Simulation summary

Formula  Symmetry  Case  experimental value  Theory  Remark  Result
full-Heusler SnVFe₂  -  -  a = 5.959 Å (diffraction)  optB86b-vdW  -  length of lattice vector a 5.966 Å
HgIn2Se4  I-4  -  band gap = 1.58 eV (experimental column of Table 2)  r²SCANh  -  calculated smallest valence-to-conduction band separation at the same k-point 1.56 eV
β-GaS  -  -  C33 = 36 GPa, C44 = 9.8 GPa (Brillouin scattering by Polian et al.), C66 = 44.3 GPa (Brillouin scattering by Polian et al.)  vdW-DF2  -  single-crystal elastic constant C33 32.5 GPa; single-crystal elastic constant C44 4.3 GPa; single-crystal elastic constant C66 33.5 GPa
Li2In2SiSe6  Cc  -  volume = 25.07 Å³/atom (296 K, diffraction)  rev-vdW-DF2  -  volume 25.4 Å³/atom
tremolite Ca₂Mg₅Si₈O₂₄H₂  -  structure from r2SCAN with the rVV10 vdW correction  -  DFT (r2SCAN)  -  high-frequency dielectric constant 2.64
C1b NiMnSb  -  -  a = 5.905 Å (diffraction)  optB88-vdW  -  length of lattice vector a 5.908 Å
rocksalt HfN  -  -  Debye temperature = 421 K (B1, calorimetric, computed per mole of metal atoms only, low-temperature specific heat)  vdW-DF2  -  longitudinal sound speed 5.65 km/s; vT 3.15 km/s; TD 447 K
β-K2SO4-type Ba₂SiO₄  -  geometry optimized with r2SCAN  -  QSGW  -  calculated smallest valence-to-conduction band separation at the same k-point 8.99 eV
NdPO4  P21/c  -  bulk modulus = 127 GPa (polycrystal)  RPBE, Reuss's bound, as under hydrostatic pressure  -  bulk modulus 89 GPa
Bi2MoO6  P21/c  -  Bi2MoO6 (Pca21): volume = 13.59 Å³/atom (diffraction)  DFT (PBEsol)  -  volume 14.8 Å³/atom
rocksalt CsH  Fm-3m  -  formation enthalpy = -54.2 kJ/mol (at 298 K, from a table of recommended values)  r²SCAN0  -  ΔHf -0.27 eV per atom
perovskite MnRbF₃  Pm-3m  -  -  r²SCAN+D4  in its own antiferromagnetic order  net magnetic moment μ 0.00 μB/atom